DFT results

We ran r2SCAN+rVV10 on tetragonal Co1 Mn1 S2 in P4̄m2 and found that its length of lattice vector a is 3.565 angstrom, its lattice constant c is 5.033 angstrom, its D_calc is 4.620 g cm⁻³ and its mean nearest-neighbor separation is 2.162 angstrom.
When RbLi2As in R-3m is calculated with PBEsol+D3(BJ), the volume per atom is 23.3 A^3/atom.
When monoclinic Al1 Cd1 Li1 Te3 in Cm is calculated with GAM, the effective mass of electrons is 0.17 m_0.
When CaCdSe2 in R-3m is calculated with PBEsol, the modulus of rigidity (Hill average) is 27.71 GPa, the Young's modulus E in the Hill approximation is 72.11 GPa, the stiffness matrix element C11 is 99.98 GPa, the stiffness matrix element C12 is 42.07 GPa and the stiffness matrix element C13 is 42.35 GPa.
We ran r2SCAN+rVV10 on tetragonal Cu2 Fe1 Mn1 N2 Ni4 in I4/mmm (remark: not the ground state) and found that its DOS within ~0.4 eV of EF is 0.647 states/eV per atom, its DOS spin polarization near EF is -31.38 %, its largest on-site spin moment is 3.270 μ_B and its energy of mixing ΔE_mix (reference states: MnNi₂CuN and FeNi₂CuN, both in space group P4/mmm) is -2.262 meV atom⁻¹.
We ran r2SCAN on monoclinic Ge3 Si3 Sn2 in Pm (+2% uniaxial strain along [001], other dimensions held) and found that its mean nearest-neighbor separation is 2.466 angstrom, its smallest first-neighbour distance of germanium is 2.410 angstrom and its first-shell Ge bond distance (max.) is 2.670 angstrom.
We ran GAM on hexagonal As1 Ca1 Cd1 H1 in P6₃mc (+1.5% uniaxial strain along [11-20], other dimensions held) and found that its lowest q = 0 optical phonon frequency ν_opt (minus sign if imaginary) is 51.83 1/cm.
We ran evGW0@r2SCAN on monoclinic Ge2 S6 Sn1 in C2/c and found that its calculated bandgap energy is 3.46 eV.
When trigonal Ba1 Ca1 O9 Sr2 Ta2 in P3̄m1 is calculated with r2SCAN+D3(BJ), the effective mass of electrons is 0.64 m_0.
When PdRhIn2 in P4/mmm is calculated with r2SCAN, the DOS within ~0.2 eV of EF is 0.467 states/eV per atom, the avg. Fermi velocity vF is 5.689 10⁵ m/s, the intraband plasma frequency ωp (isotropic average) is 5.964 eV, the in-plane Drude plasma frequency is 5.366 eV, the c-axis Drude plasma frequency is 7.008 eV and the orientationally averaged ρλ figure of merit is 11.22 10⁻¹⁶ Ω m².
When tetragonal Fe5 S4 in I4/m is calculated with PBEsol, the stiffness matrix element C13 is 106.7 GPa, the stiffness matrix element C33 is 281.5 GPa, the stiffness matrix element C44 is 88.35 GPa, the largest on-site spin moment is 0.944 μ_B, the νH is 0.294 and the longitudinal acoustic velocity (polycrystalline average) is 6.375 km/s.
We ran r2SCAN+D3(BJ) on cubic Ca1 F6 Th1 in Fm3̄m (remark: without LO-TO splitting) and found that its maximum zone-center phonon frequency (no LO-TO splitting) is 577 1/cm.
We ran LDA on monoclinic Au1 Cu1 Rb2 Se2 in C2/m (on the lattice of Cs2AuCuSe2) and found that its calculated bandgap energy is 1.27 eV.
When As3Se2 in R-3m is calculated with r2SCAN (remark: doubtful: it relaxed to a cell whose proportions differ from the given one's by over 8%), the volume per atom is 23.5 A^3/atom.
When LaPtNiSi in R3m (on the lattice of LaPtNiAl) is calculated with PBEsol, the DOS within ~0.2 eV of EF is 0.505 states/eV per atom, the avg. Fermi velocity vF is 5.507 10⁵ m/s, the intraband plasma frequency ωp (isotropic average) is 4.974 eV, the in-plane Drude plasma frequency is 5.591 eV, the c-axis Drude plasma frequency is 3.420 eV and the orientationally averaged ρλ figure of merit is 12.29 10⁻¹⁶ Ω m².
When orthorhombic F3 O1 W1 in Cmcm (+1.6% biaxial strain in the (100) plane) is calculated with LDA, the DOS within ~0.2 eV of EF is 0.864 states/eV per atom.
When tetragonal Ga1 Ge1 Mn1 in P4/nmm (-1.6% uniaxial strain along [100]) is calculated with r2SCAN, the net spin moment is 1.00 μB per atom. Measurements on unstrained Ga1 Ge1 Mn1 (P4/nmm) find a saturation moment per atom of 0.5533 μB (4.2 K, saturation magnetization).
When β-cobalt monoaluminide (+4.5% shear strain between [001] and [110]) is calculated with PET-OMat-S (machine-learned potential) (remark: without LO-TO splitting), the maximum zone-center phonon frequency (no LO-TO splitting) is 360 1/cm.
We ran r2SCAN on tetragonal B2 Ir2 La1 N1 in I4/mmm (-0.8% uniaxial strain along [001]) and found that its volume per atom is 12.8 A^3/atom.
We ran r2SCAN on tetragonal At1 Cd2 P1 in I4̄2d (remark: without LO-TO splitting) and found that its maximum zone-center phonon frequency (no LO-TO splitting) is 354 1/cm.
When orthorhombic Al2 As3 B1 in Imm2 is calculated with HSE03, the calculated bandgap energy is 1.26 eV.
When trigonal I1 Li1 Mg1 Te1 in P3m1 is calculated with PBEsol (remark: without LO-TO splitting), the maximum zone-center phonon frequency (no LO-TO splitting) is 293 1/cm.
We ran PET-OMat-S (machine-learned potential) on tetragonal C1 V6 Zn2 in I4/mmm and found that its volume per atom is 12.9 A^3/atom.
When tetragonal Cd2 S1 Se1 in I4̄2d is calculated with PET-MAD-S 1.6 (machine-learned potential), the volume per atom is 27.0 A^3/atom.